Within DFT (PBEsol), GeHfSn2O8 (space group P-4m2) (remark: doubtful) is found to have a hole mass (harmonic mean over directions) of 3.810 m_e.
Within r2SCAN meta-GGA, orthorhombic K₂AgBi (space group Cmcm, orthorhombic) (remark: doubtful: it includes the strain energy of another functional's geometry) is found to have a formation energy of -0.41 eV/atom.
Within DFT (PBEsol), a 2D form of TiSnSe₂S₂ is found to have a density of states within about 0.4 eV of the Fermi level of 0.272 states/eV per atom.
The (112̄0) face of CuPt-ordered InAs₀.₅Sb₀.₅ (slab thickness = 6.7 Å) was studied in DFT (PBEsol), where its calculated band gap equals 0.21 eV. In the lab, InAs0.5Sb0.5 (alloy, zinc blende, F-43m) shows a band gap of 0.11 eV (film, 5 K, magneto-infrared transmission).
monoclinic GeSi₂N₄ (space group P2₁/m, monoclinic) was studied in PET-MAD-S 1.6 (machine-learned potential), where its volume equals 11.0 Å³/atom.
Within AM05, a sheet of BiSb3Te6 is found to have an ionization potential of 4.89 eV.
Neutral Sn on the Zn site (site 2 of 2) in rhombohedral ordered ZnSn₀.₅Ge₀.₅O₃ (space group R3, rhombohedral) (40-atom host supercell) was studied in DFT (PBE), where its mean outward shift of the defect site's first shell of neighbours equals 0.212 Å and its largest shift of a host atom equals 0.220 Å.
Within r2SCAN meta-GGA, the (110) face of B1 LiCl (slab thickness = 3.6 Å) is found to have a mean distance to the nearest neighbour of 2.295 Å, a distance between the film's outermost nuclei of 1.927 Å and a shortest distance between two atoms of 2.295 Å.
A (110) film of GaAs (about 8 Å thick) was studied in DFT-LDA, where its ionization potential equals 5.24 eV.
Within r2SCAN meta-GGA, the (11-20) surface of GaAlN2 (space group P3m1) (4.8 Å film) is found to have an ionization potential of 5.60 eV.
Within HSE06@PBE, the (110) face of zinc-blende BP (slab thickness = 9.6 Å) is found to have a calculated band gap of 1.21 eV. In the lab, bulk BP (zincblende, F-43m) shows a band gap of 2.1 eV (300 K).
monoclinic Al₂B₃N₅ (space group C2, monoclinic) was studied in HSE06@PBE, where its calculated band gap equals 4.64 eV.
monoclinic Mg₆Al₂ScGaO₁₂ (space group Pm, monoclinic) was studied in RPBE (remark: doubtful: it includes the strain energy of another functional's geometry), where its formation energy equals -2.44 eV/atom.
Within DFT (PBE), the neutral Ge vacancy (site 2 of 3) in monoclinic Si₂CGe (space group Cm, monoclinic) (36-atom host supercell) is found to have a density of states within about 0.4 eV of the Fermi level of 0.167 states/eV per atom.
A 2D form of ordered Mo₀.₅W₀.₅Se₀.₅Te₁.₅ was studied in r2SCAN meta-GGA (remark: doubtful), where its ionization potential equals 4.61 eV.
Within SevenNet-l3i5 (machine-learned potential), the neutral N vacancy (site 2 of 5) in rhombohedral ordered Sc₀.₄In₀.₄Ga₀.₂N (space group R3m, rhombohedral) (30 atoms per supercell, pure elements as reference) is found to have a formation energy of 1.81 eV.
Within PBE+D3(BJ), monoclinic ordered HfTe₁.₅S₁.₅ (space group Pm, monoclinic) is found to have a density of states within about 0.2 eV of the Fermi level of 0.210 states/eV per atom.
hexagonal ordered Mg₀.₅Zn₀.₅Se (space group P6₃mc, hexagonal) was studied in MACE-MPA-0 (machine-learned potential), where its elastic constant C44 equals 17.30 GPa, its Poisson's ratio (Hill average) equals 0.321, its longitudinal speed of sound in a polycrystal equals 4.389 km/s, its transverse speed of sound in a polycrystal equals 2.253 km/s and its elastic Debye temperature equals 255.3 K.
Within DFT (PBEsol), the (100) face of orthorhombic TiNbO₄ (space group Imm2, orthorhombic) (slab thickness = 3.9 Å) is found to have a surface energy of 0.50 J/m2.
Within DFT (PBE), orthorhombic TiPdSi₂ (space group Pmn2₁, orthorhombic) is found to have a volume of 14.6 Å³/atom.
Pd (space group Fm-3m) was studied in SCAN (remark: doubtful), where its density of states within about 0.4 eV of the Fermi level equals 1.569 states/eV per atom.
Within PBE+D3(BJ), orthorhombic CrO₃ (space group Ama2, orthorhombic) is found to have a volume of 14.6 Å³/atom. Experiment gives it a volume of 14.71 Å³/atom (diffraction).
Within DFT (PBE), trigonal PtSeTe (space group P3̄m1, trigonal) (remark: doubtful: it includes the strain energy of another functional's geometry) is found to have a formation energy of -0.32 eV/atom.
A 2D form of α-SnSe (layer count 2) was studied in HSE06@PBE, where its calculated band gap equals 1.25 eV. Measurements on SnSe (alpha phase monolayer, staggered black-phosphorus type, Pnma) find a band gap of 2.12 eV (monolayer, film, 4.2 K, scanning tunneling spectroscopy).